Calculated properties

r2SCAN meta-GGA run on cobalt nickel silicide (Co2Ni3Si10) (Immm), (001) biaxial strain, ε = +2% finished: density of states within about 0.4 eV of the Fermi level = 0.163 states/eV per atom
PET-OMat-S (machine-learned potential) run on aluminum gallium phosphide (Al3GaP4) (P-43m), -1.5% uniaxial deformation along [001] finished: energy relative to the unstrained cell = 1.168 meV/atom, uniaxial stress, positive in tension = -1.221 GPa
DFT (PBEsol) run on B2 FeAl, (001) biaxial strain, ε = +2% finished: density of states within about 0.2 eV of the Fermi level = 1.158 states/eV per atom, mean Fermi velocity = 2.881 10⁵ m/s, spin polarisation near the Fermi level = -77.73 %, largest spin moment on one atom = 0.794 μB; vs measured: unstrained FeAl (Pm-3m): ordered moment = 0 μB (for Fe)
DFT-LDA run on Ge2 Sc2 Te5 (P-3m1), (0001) biaxial strain, ε = -1% finished: lowest optical phonon at the zone centre (negative if imaginary) = 39.09 cm⁻¹